## layered perovskite La2Na2O10Ti3, +4.5% biaxial strain parallel to (001)
PET-OMAD-S (machine-learned potential) results
strain-induced change in total energy: 34.40 meV per atom
average in-plane normal stress (+ tensile, − compressive): 9.192 GPa

## Ag2Ga2SSe3 (P3m1, no. 156)
PBE+D3(BJ) results
remark: without LO-TO splitting
ω_max(Γ): 309 cm^-1

## hcp aluminium
DFT-PBEsol results
Debye temperature ΘD from the average sound velocity: 378.8 K
observed: Al (fcc, Fm-3m): Debye temperature 394 K (mean value)

## tungsten mononitride (WN) (P6_3/mmc, no. 194), +3% biaxial strain parallel to (0001), zero out-of-plane strain
PET-OMat-S (machine-learned potential) results
strain-induced change in total energy: 48.55 meV per atom
average in-plane normal stress (+ tensile, − compressive): 23.19 GPa

## CdCuO4Zn2 (P3m1, no. 156)
PET-OMat-S (machine-learned potential) results
B0: 114 GPa

## AlBi2FeO6 (R3, no. 146)
DFT-PBE results
average volume per atom: 12.3 Å^3/atom

## PdSe2 (Pa-3)
DFT-PBE results
average DOS within approximately ±0.4 eV of the Fermi level: 0.563 states/eV per atom

## Ba3HfO9Ti2 (P4/mmm, no. 123), P = 6 GPa
DFT-PBEsol results
calculated band gap: 1.81 eV

## NaNdS2 (R-3m, no. 166), +1% biaxial strain parallel to (0001)
PET-OMat-S+D3(BJ) (machine-learned potential) results
average volume per atom: 23.8 Å^3/atom

## TiGe2O6 (C2)
DFT-HSE06 results
calculated direct gap Eg,dir: 6.085 eV

## MoTaW (Fmm2, no. 42), +1.5% biaxial strain parallel to (001)
MACE-MPA-0 (machine-learned potential) results
average volume per atom: 16.9 Å^3/atom

## CdMg2O4Zn (P4mm, no. 99), P4mm chemical order, 29% hetero-pairs
MACE-MPA-0 (machine-learned potential) results
average volume per atom: 11.1 Å^3/atom

## BaCaO6Ti2 (Fm-3m, no. 225), -1.5% biaxial strain parallel to (111)
DFT-PBEsol results
remark: doubtful: the result may have an error that comes from the set-up or the analysis
hole effective mass (harmonic mean over directions): 1.121 m0

## NbO5Ta (P2_1/m, no. 11), -4.5% biaxial strain parallel to (001)
DFT-PBEsol results
conduction-band effective mass: 0.38 m0

## AuCuSi4Ti2 (P-4m2, no. 115), P = 10 GPa
optB86b-vdW results
average DOS within approximately ±0.2 eV of the Fermi level: 0.437 states/eV per atom

## Au3In3Ti2 (Amm2, no. 38), P = 6 GPa
DFT-PBE results
calculated band gap: 0.00 eV

## C3NbTaTi (I4mm, no. 107)
DFT-PBE results
average DOS within approximately ±0.2 eV of the Fermi level: 0.336 states/eV per atom

## Ni11Ge2Te4 (P4mm)
r2SCAN+SOC results
calculated band gap: 0.00 eV

## Al2As3In (P3m1, no. 156)
DFT-PBEsol results
GH: 34.34 GPa
isotropic Young's modulus in the Voigt–Reuss–Hill (VRH) scheme: 87.78 GPa
elastic stiffness c11: 118.1 GPa
elastic stiffness c12: 42.87 GPa
elastic stiffness c13: 35.96 GPa

## CCrNZr (P4/mmm, no. 123)
DFT-PBEsol results
average DOS within approximately ±0.2 eV of the Fermi level: 0.492 states/eV per atom
average band velocity magnitude at EF: 3.807 10⁵ m/s
spin polarization ratio near the Fermi energy: 43.61 %
GH: 157.1 GPa
isotropic Young's modulus in the Voigt–Reuss–Hill (VRH) scheme: 387.8 GPa
elastic stiffness c11: 489.4 GPa

## LiTaO3 (Amm2)
DFT-HSE06 results
calculated direct gap Eg,dir: 5.135 eV
observed: LiTaO3 (R3c): smallest direct gap 4.9 eV (298 K)

## L12 Co3Nb (Pm-3m, no. 221), -2% biaxial strain parallel to (001)
DFT-PBE results
lowest optical-branch frequency at the BZ center (negative for an imaginary mode): 177.3 cm^-1

## Cu2O4SnZn (P-3m1, no. 164)
DFT-PBEsol results
cell parameter a: 3.247 Å
lattice parameter c: 11.44 Å
mass density: 5.963 g/cm^3
mean nearest-neighbor separation: 1.886 Å
shortest O–neighbor distance in the first coordination shell: 1.761 Å
maximum first-shell bond length around oxygen: 1.875 Å

## germanium-IV
DFT-PBEsol results
average DOS within approximately ±0.2 eV of the Fermi level: 0.193 states/eV per atom

## MoSSe (P-6m2, no. 187)
PBE+D3(BJ) results
lowest optical-branch frequency at the BZ center (negative for an imaginary mode): 33.41 cm^-1

## Cs2LiSbCl6 (I4/mmm)
DFT-PBEsol results
calculated band gap: 2.85 eV

## SbScSe2Te (R3m, no. 160), +2.25% axial strain in the [1-100] direction
PBE+D3(BJ) results
hole effective mass (harmonic mean over directions): 0.465 m0
strain-induced change in total energy: 2.671 meV per atom
longitudinal stress in uniaxial tension (+) or compression (−): 1.467 GPa

## rock-salt HfN (Fm-3m)
DFT-PBEsol results
remark: doubtful
GH: 172.6 GPa
elastic stiffness c11: 656.1 GPa
ν (Hill average): 0.254
polycrystalline longitudinal sound velocity: 6.090 km s⁻¹
transverse elastic wave velocity in the polycrystal: 3.496 km s⁻¹
Debye temperature ΘD from the average sound velocity: 514.9 K
observed: shear modulus 202 GPa (cubic), C11 679 GPa (295 K, neutron scattering), Poisson's ratio 0.28 (sound velocity), Debye temperature 421 K (B1, calorimetric, computed per mole of metal atoms only, low-temperature specific heat)

## Hg5SSe7Zn3 (R3m, no. 160)
Stillinger-Weber (force field) results
average volume per atom: 25.6 Å^3/atom

## Co10NiCu (P3m1)
EAM (force field) results
average volume per atom: 11.2 Å^3/atom

## zirconium silicon sulfide (ZrSiS) (P4/nmm, no. 129), +0.5% biaxial strain parallel to (001)
DFT (LDA) results
cell parameter a: 3.509 Å
lattice parameter c: 7.951 Å
mass density: 5.135 g/cm^3
mean nearest-neighbor separation: 2.577 Å
shortest S–neighbor distance in the first coordination shell: 2.625 Å
maximum first-shell bond length around sulfur: 2.774 Å
observed: unstrained ZrSiS (tetragonal layered, P4/nmm): a = 3.546, c = 8.055 Å; unstrained ZrSiS (tetragonal, P4/nmm): density 4.91 g/cm³ (directly measured density)

## La2PbPd2 (P4/mbm, no. 127)
DFT-PBEsol results
average DOS within approximately ±0.2 eV of the Fermi level: 0.646 states/eV per atom